Simulation summary

crystal	symmetry	system	functional	remark	result	measured
Al3B3N5P	P-6m2	-	rev-vdW-DF2	-	a-axis lattice constant 2.983 Å; cell parameter along the c axis 20.84 Å; density ρ 2.216 g/cm³; mean NN distance 1.722 Å	-
Mn2K2CsF7	I4/mmm, No. 139	-	PBE+U	-	a-axis lattice constant 4.320 Å; cell parameter along the c axis 22.18 Å	-
SnGeSi2O8	Pm	+1.5% biaxial strain in the (001) plane	GGA-PBEsol	-	a-axis lattice constant 4.427 Å; b 2.910 Å; cell parameter along the c axis 8.751 Å; density ρ 5.532 g/cm³; mean NN distance 1.838 Å; shortest Si nearest-neighbour distance 1.775 Å	-
L12 InMg3	Pm-3m, No. 221	-	GGA-PBEsol	-	a-axis lattice constant 4.452 Å; density ρ 3.533 g/cm³; mean NN distance 3.148 Å	-
MnP-type iron(III) phosphide	Pnma, No. 62	under biaxial strain of -1% in the (001) plane	GGA-PBEsol	not the ground state	a-axis lattice constant 5.045 Å; b 2.977 Å; cell parameter along the c axis 5.740 Å; density ρ 6.689 g/cm³; mean NN distance 2.196 Å; shortest Fe nearest-neighbour distance 2.196 Å	FeP (orthorhombic MnP-type, Pnma): a = 5.197, b = 3.099, c = 5.794 Å (300 K, Pnma setting, diffraction, on the paper's own axes); unstrained FeP (orthorhombic, Pnma): density = 6.07 g/cm³
tetragonal BiOI	P4/nmm	-0.8% biaxial strain in the (001) plane	PBE+D3(BJ)	-	a-axis lattice constant 3.969 Å; cell parameter along the c axis 9.192 Å; density ρ 8.070 g/cm³; mean NN distance 2.684 Å; shortest I nearest-neighbour distance 3.359 Å; longest I–X distance (X = first-shell neighbor) 4.347 Å	unstrained BiOI (P4/nmm): a = 3.99, c = 9.21 Å (powder, 295 K, X-ray diffraction), density = 7.922 g/cm³
CsRbMnF6	F-43m	-	GGA-PBEsol	-	a-axis lattice constant 8.691 Å; density ρ 3.919 g/cm³; mean NN distance 2.101 Å	-
KLaTi2O6	I-42m	+2% uniaxial strain along [001]	GGA-PBEsol	-	a-axis lattice constant 5.434 Å; cell parameter along the c axis 8.008 Å; density ρ 5.192 g/cm³; mean NN distance 2.085 Å; shortest O nearest-neighbour distance 1.948 Å; longest O–X distance (X = first-shell neighbor) 2.002 Å	-
Ni11PdFe2Mn2	Amm2, No. 38	under biaxial strain of -1% in the (100) plane	GGA-PBEsol	-	a-axis lattice constant 3.565 Å; b 14.02 Å; cell parameter along the c axis 7.002 Å; density ρ 9.239 g/cm³; mean NN distance 2.434 Å; shortest Fe nearest-neighbour distance 2.418 Å	-
Mo2TiHf	P2/m, No. 10	pressure: 3 GPa	GGA-PBEsol	-	a-axis lattice constant 2.859 Å; b 4.323 Å; cell parameter along the c axis 5.334 Å; density ρ 10.64 g/cm³; mean NN distance 2.676 Å; shortest Hf nearest-neighbour distance 2.716 Å	-
WSnO5	I4mm, No. 107	-	GGA-PBE	-	a-axis lattice constant 5.342 Å; cell parameter along the c axis 9.379 Å; density ρ 4.746 g/cm³; mean NN distance 1.872 Å	-
Fe3CrTa2	Cmcm, No. 63	-	GGA-PBE	-	a-axis lattice constant 4.838 Å; b 8.130 Å; cell parameter along the c axis 7.932 Å	-
Sn3PbO4	Cm, No. 8	pressure: 0.5 GPa	rev-vdW-DF2	-	a-axis lattice constant 5.086 Å; b 4.709 Å; cell parameter along the c axis 11.93 Å; density ρ 7.293 g/cm³; mean NN distance 2.168 Å; shortest Sn nearest-neighbour distance 2.122 Å	-
PbCdTe2	R-3m	+1.5% biaxial strain in the (0001) plane	GGA-PBEsol	-	a-axis lattice constant 4.471 Å; cell parameter along the c axis 21.11 Å; density ρ 7.835 g/cm³; mean NN distance 3.083 Å; shortest Cd nearest-neighbour distance 3.039 Å; longest Cd–X distance (X = first-shell neighbor) 3.039 Å	-
MnFe7	Cmmm	-0.5% biaxial strain in the (010) plane	GGA-PBEsol	-	a-axis lattice constant 2.764 Å; b 3.946 Å; cell parameter along the c axis 15.74 Å; density ρ 8.627 g/cm³; mean NN distance 2.402 Å; shortest Mn nearest-neighbour distance 2.397 Å	-
In4Mn2Tm5	Pbam, No. 55	-	GGA-PBE	-	a-axis lattice constant 8.032 Å; b 18.21 Å; cell parameter along the c axis 3.556 Å	-
MnFe2Pt3Ni6	Pmm2	-	GGA-PBEsol	-	a-axis lattice constant 3.633 Å; b 3.637 Å; cell parameter along the c axis 10.92 Å; density ρ 12.70 g/cm³; mean NN distance 2.554 Å	-
Hg2Cd3S2Te3	Cm, No. 8	under biaxial strain of -1.5% in the (001) plane	DFT-LDA	-	a-axis lattice constant 22.36 Å; b 4.291 Å; cell parameter along the c axis 6.248 Å; density ρ 6.819 g/cm³; mean NN distance 2.605 Å; shortest Hg nearest-neighbour distance 2.535 Å	-
Au3Zn3Si2	Pmmm, No. 47	pressure: 8 GPa	GGA-PBEsol	-	a-axis lattice constant 3.975 Å; b 3.936 Å; cell parameter along the c axis 7.532 Å; density ρ 11.88 g/cm³; mean NN distance 2.711 Å; mean bond length between the Au site and its 12 nearest neighbours 2.758 Å	-
AlGa2P3	P3m1, No. 156	under biaxial strain of -1% in the (0001) plane	GGA-PBEsol	-	a-axis lattice constant 3.814 Å; cell parameter along the c axis 9.482 Å; density ρ 3.605 g/cm³; mean NN distance 2.344 Å; shortest P nearest-neighbour distance 2.342 Å; longest P–X distance (X = first-shell neighbor) 2.365 Å	-
Ta2SrBa3O9	P-3m1, No. 164	-	DFT-LDA	-	a-axis lattice constant 5.873 Å; cell parameter along the c axis 7.522 Å; density ρ 7.432 g/cm³; mean NN distance 2.161 Å; shortest O nearest-neighbour distance 1.897 Å; longest O–X distance (X = first-shell neighbor) 2.095 Å	a = 5.95, c = 7.47 Å (powder)
Pb5STe4	I4/mmm	at 2 GPa	GGA-PBEsol	-	a-axis lattice constant 4.436 Å; cell parameter along the c axis 31.25 Å; density ρ 8.525 g/cm³; mean NN distance 3.065 Å; shortest S nearest-neighbour distance 2.895 Å; longest S–X distance (X = first-shell neighbor) 3.137 Å	-
sudovikovite (platinum(IV) selenide)	-	-	rev-vdW-DF2	-	a-axis lattice constant 3.784 Å; cell parameter along the c axis 4.977 Å; density ρ 9.498 g/cm³; mean NN distance 2.539 Å	a = 3.728, c = 5.081 Å (Cd(OH)2 type, 293 K, X-ray powder diffraction), density = 9.53 g/cm³
NbTa6C7	R-3m, No. 166	under biaxial strain of -1% in the (0001) plane	GGA-PBEsol	-	a-axis lattice constant 3.111 Å; cell parameter along the c axis 54.27 Å; density ρ 13.83 g/cm³; mean NN distance 2.210 Å; shortest Ta nearest-neighbour distance 2.203 Å; longest Ta–X distance (X = first-shell neighbor) 2.215 Å	-